Computed values

A-type yttrium(III) oxide by MACE-MPA-0 (machine-learned potential) => volume 13.9 Å³ per atom; vs expt.: Y2O3 (Ia-3): volume 14.81 Å³/atom (diffraction)
SnSi2Ge3 (space group P3m1) by PBE => volume 24.5 Å³ per atom
CoFe (space group R-3m) by EAM (force field) => volume 11.3 Å³ per atom; vs expt.: CoFe (Pm-3m): volume 11.66 Å³/atom (diffraction)
GaVS4 (space group Cmcm) by PET-OMAD-S (machine-learned potential) => volume 20.4 Å³ per atom
ordered TiSi0.5Ge0.5 (space group C2/m) by PBE => volume 15.5 Å³ per atom
Ga2TeSe (space group P-6m2) by MACE-MPA-0+D3(BJ) (machine-learned potential) => volume 26.7 Å³ per atom
AgCu2Sn2 (space group C2/m) by PBEsol => volume 17.7 Å³ per atom
Cu2ZnSnSe2S2 (space group P1) by PBEsol => volume 21.0 Å³ per atom
Co3Ni3Sn4Te3S (space group Cm) by PBEsol => volume 17.9 Å³ per atom
Sr2HfNbO6 (space group P21/c) by SevenNet-0 (machine-learned potential) => volume 13.7 Å³ per atom
In2GaSe4 (space group P3m1) by PBE+D3(BJ) => volume 27.3 Å³ per atom
NiPtAs4 (space group P21/c) by PBEsol => volume 16.7 Å³ per atom
ordered Hf0.5Zr0.5O2 (space group Pmmn) by LDA => volume 10.7 Å³ per atom
Nb3Cd (space group Pm-3n) by MACE-MPA-0 (machine-learned potential) => volume 18.5 Å³ per atom
3R-molybdenum(IV) selenide (space group R3m) by PBE+D3(BJ) => volume 19.6 Å³ per atom
tetragonal BaNi2As2 (space group I4/mmm) by PBEsol => volume 19.4 Å³ per atom
K2NaN9 (space group C2/m) by PBEsol => volume 18.0 Å³ per atom
Li2TaNbO6 (space group R3) by r2SCAN => volume 10.5 Å³ per atom
ordered Mg0.625Zn0.375 (space group Amm2) by PBE => volume 19.1 Å³ per atom
InGaAlAs3 (space group P3m1) by PBE => volume 25.6 Å³ per atom
cubic aluminium phosphide by optB88-vdW => volume 20.8 Å³ per atom
W2MoSiGe5 (space group C2) by PW91 => volume 15.3 Å³ per atom
zirconium mononitride (ZrN) (space group P6_3/mmc) by PBEsol => volume 11.8 Å³ per atom; vs expt.: ZrN (Fm-3m): volume 11.99 Å³/atom (diffraction)
Cd3Zn2S3TeSe (space group P1) by Stillinger-Weber (force field) => volume 24.9 Å³ per atom